We ran r²SCAN-L on VMoSSe3 (P3m1) and found that its computed E_gap is 0.00 eV. When digallium pentatelluride (I4/m) is calculated with revM06, the computed lowest direct bandgap is 3.194 eV. Experimentally, Ga2Te5 (I4/m) has a smallest direct gap of 1.36 eV (film, optical absorption corrected for scattering). We ran PBEsol on ordered AgAlSe1.5Te0.5 (C2) (remark: without LO-TO splitting) and found that its highest optical phonon frequency at Γ is 348 1/cm. We ran PBEsol on ordered Mg0.25Cd0.25Zn0.5Te0.75S0.25 (Cm) and found that its bulk elastic modulus is 47 GPa. When Y2SeS (R3m) is calculated with AM05, the density of states within about 0.4 eV of the Fermi energy is 0.268 states/eV per atom. When K3PbSe3 (C2/m) is calculated with r2SCAN, the mean atomic volume is 35.5 A^3/atom. We ran PET-OMat-S+D3(BJ) (machine-learned potential) on beta-gallium(II) selenide (under biaxial strain of +2% in the (10-10) plane) and found that its minimum optical phonon frequency ω_min at the Γ point (imaginary modes negative) is 13.57 1/cm. We ran HSE06 on CsKBrI (R3m) (+1% uniaxial strain along [0001]) and found that its computed lowest direct bandgap is 4.750 eV.